Calculated properties

With r²SCAN+rVV10, we obtain for RaSbO2Br in Cmcm, #63 a volume per atom of 23 Å³/atom.
Calculations on dicobalt boride in I4/mcm, #140 with DFT-r2SCAN yield a bulk modulus of 281 GPa.
With r²SCAN+rVV10, we obtain for SbSiSe3(0001) in R-3, #148 a γ_surf of 0.1 J/m2.
Calculations on chalcopyrite cadmium silicon arsenide(101) with DFT-r2SCAN yield a γ_surf of 0.8 J/m2.
Calculations on Al2Si2O9H4 in P1, #1 with r²SCAN+rVV10 yield a shear modulus G of 29 GPa and a tensile modulus of 76 GPa. Measurements on it find a shear modulus of 19.7 GPa (kaolinite) and a Young's modulus of 51.97 GPa (kaolinite).
With DFT-HSE06, we obtain for RbCO2F in P21/c, #14 a computed minimum direct energy gap of 7.24 eV.
Calculations on ilmenite-type VCuO3 in R-3, #148 with DFT-r2SCAN yield a crystal density of 5.47 g cm⁻³, an E_hull (compound itself excluded from the hull) of -4 meV per atom and a cohesive energy per atom of 5.33 eV per atom.
With DFT-r2SCAN, we obtain for strontium dialuminate(100) in C2/c, #15 a γ_surf of 1.2 J/m2.
Calculations on MgRbBO3 in P213, #198 with DFT-r2SCAN yield a crystal density of 3.36 g cm⁻³, an E_hull (compound itself excluded from the hull) of -1 meV per atom and a cohesive energy per atom of 5.48 eV per atom.
Calculations on SrBaSiS4(10-1) in P21/m, #11 with r²SCAN+rVV10 yield an IP of 4.7 eV.
Calculations on PbAg2GeS4 in Ama2, #40 with DFT-HSE06 yield a computed band gap of 2.3 eV. When PbAg2GeS4 (Ama2) is measured, the band gap is 1.68 eV (orthorhombic).
Calculations on Ti4ZnN3(10-10) in P63/mmc, #194 with DFT-r2SCAN yield an electron work function of 3.2 eV.
Calculations on the (001) surface of C3N3Cl3 in C2/c with r²SCAN+D4 yield an IP of 7.4 eV.
Calculations on Ba2As2Se5 in P21 with r²SCAN+rVV10 yield a magnetization M of 0.0 μB per atom.
Calculations on Ca3InB3O9 in R-3, #148 with DFT-HSE06 yield a computed minimum direct energy gap of 5.42 eV and a computed band gap in the presence of spin-orbit coupling of 5.33 eV.
Calculations on Ba2PCl in R-3m, #166 with DFT-HSE06 yield a magnetization M of 0.0 μB per atom.
With r²SCAN+DMFT at 600 K with a fixed double counting, paramagnetic, we obtain for tau-boride Ni21B6Sb2 a DMFT bandgap Eg in the PM phase of 0.0 eV, a mass enhancement m*/m from DFT+DMFT of 1.47, a DMFT electronic specific heat coefficient per formula unit of 70.6 mJ/(mol K²), a largest DMFT instantaneous local moment m_inst along the spin quantisation axis of 1.01 Bohr magnetons and a DMFT long-time local moment along one axis in the paramagnetic state, maximum over sites of 0.29 Bohr magnetons.
With DFT-HSE06, we obtain for CdI2-type SiS2 in P-3m1 a computed minimum direct energy gap of 2.85 eV.
With DFT-r2SCAN, we obtain for AlTi2C MAX phase a shear modulus G of 123 GPa and a tensile modulus of 289 GPa. In experiments on it, the shear modulus is 118 GPa and the Young's modulus is 277 GPa (MAX phase).
Calculations on Ga2GeSe in I-42d, #122 (light: sun, lifetime: 1, gap: G0W0, bands: semilocal) with G0W0@r²SCAN, with r²SCAN's spin-orbit correction yield a computed bandgap of the PV cell absorber of 1.24 eV.
Calculations on Cu2Ga2Te3S in C2 with a fit to the RPA's screening (on r²SCAN's bands) yield an inverse screening length μ of 1.20 Å⁻¹.
Calculations on NaCo4B4 in P42/n with DFT-r2SCAN yield a shear strain corresponding to the ideal shear strength of 20 % and a τ_ideal on (001) along [100] of 16.9 GPa.
Calculations on NaGaSe2 in I4/mcm with DFT-HSE06 yield a computed minimum direct energy gap of 2.76 eV.
With DFT-HSE06, we obtain for Sr3Ga(BO3)3 in R-3 a computed minimum direct energy gap of 6.39 eV and a computed band gap in the presence of spin-orbit coupling of 6.23 eV.
Calculations on bismuth indate in Pna21, #33 with DFT-r2SCAN yield a computed band gap of 3.5 eV.
Calculations on Cs2Al2O(PO4)2 in P-1 with DFT-HSE06 yield a computed minimum direct energy gap of 6.81 eV, a crystal density of 3.38 g cm⁻³ and an E_hull (compound itself excluded from the hull) of -52 meV per atom. Experimentally, Cs2Al2O(PO4)2 (triclinic) has a density of 3.502 g/cm³ (single crystal, calculated from X-ray cell).
Calculations on CuC4H4O4·H2O in P-1, #2 with r²SCAN+rVV10 yield a formation energy of -0.7 eV per atom.
With DFT-HSE06, we obtain for YAG (Y3Al5O12) in Ia-3d a computed minimum direct energy gap of 6.26 eV. Experimentally, Y3Al5O12 (Ia-3d) has an optical gap of 6.5 eV (295 K, absorption onset).
Calculations on PtBe4Al in F-43m with DFT-r2SCAN yield a volume per atom of 10 Å³/atom.
With r²SCAN+rVV10, we obtain for TeSe in P3121, #152 a volume per atom of 30 Å³/atom.
Calculations on the (101) surface of AgZn2GaSe4 in I-42m with DFT-r2SCAN yield a γ_surf of 0.5 J/m2.
With DFT-HSE06, we obtain for ZnHg2S3 in Cmc21, #36 a computed minimum direct energy gap of 1.29 eV and a computed band gap in the presence of spin-orbit coupling of 1.29 eV.